DFT results

crystal; symmetry; case; functional; remark; result; experiment
cesium thallium trichloride; Fm-3m, No. 225; -; DFT-r2SCAN; -; bulk modulus 20 GPa; -
Li5AlS4; P21/m, No. 11; -; DFT-PBE; -; calculated least direct gap 3.79 eV; -
matlockite-type dysprosium oxychloride; -; -; DFT-PBE; -; volume 17 Å³ per atom; -
LiTl2InF6; Fm-3m, No. 225; -; PBE0; -; calculated band gap 6.0 eV; -
double half-Heusler Ti2FeNiSb2; I-42d; -; DFT-r2SCAN; -; net moment 0.0 μB per atom; -
MnF3; C2221; element: Li; r2SCAN+U; -; "mean binding energy of Li in the voids 4.49 eV per atom; mean voltage on filling with Li 4.49 V; swelling on filling with Li 8.8 %; energy above rivals once filled with Li 10 meV per atom; mean voltage of filling it with Li 4.49 V"; -
Nb3C14Te6; P-6, No. 174; -; r2SCAN+rVV10; the magnetic order is undecided; "largest atomic moment 0.70 μB; magnetisation 0.09 T; size of the spin polarisation at Fermi level 73 %"; -
RbCoF4; P21/c, No. 14; -; r2SCAN+U; -; "largest atomic moment 3.09 μB; magnetisation 0.00 T; lead of parallel spins over the best other order -77 meV per magnetic atom"; -
Sr3Fe2W2O12; P-4, No. 81; -; r2SCAN+U; -; net moment 0.0 μB per atom; -
Al2TeS2; I41md, No. 109; -; HSEsol; -; "calculated least direct gap 3.56 eV; density 3.29 g/cm³; energy above competing phases 2 meV/atom"; -
zinc metaphosphate; I-42m, No. 121; NM calculation; DFT-r2SCAN; -; volume 19 Å³ per atom; ZnP2O6 (C2/c): volume = 11.31 Å³/atom (diffraction)
La5Sb2As2Te; P63/mmc, No. 194; -; DFT-r2SCAN; -; energy of formation -1.7 eV per atom; -
γ-titanium monohydride; P42/mmc, No. 131; -; DFT-PBE; -; "density 4.06 g/cm³; energy above competing phases -1 meV/atom; cohesive energy 4.15 eV/atom; states at Fermi level 0.54 per eV per atom"; -
tetragonal copper manganese arsenide; -; -; DFT-r2SCAN; -; "largest atomic moment 3.48 μB; magnetisation 0.00 T; size of the spin polarisation at Fermi level 0.0 %; lead of parallel spins over the best other order -111.1 meV per magnetic atom"; MnCuAs (tetragonal Cu2Sb type, P4/nmm): ordered moment = 3.6 μB (film, for Mn, 300 K, neutron diffraction)
LuPaRh2; P21/c, No. 14; -; DFT-PBEsol; -; net moment 0.0 μB per atom; -
SrLaCuTiO6; F-43m, No. 216; -; DFT-r2SCAN; -; "density 6.17 g/cm³; cohesive energy 5.93 eV/atom"; -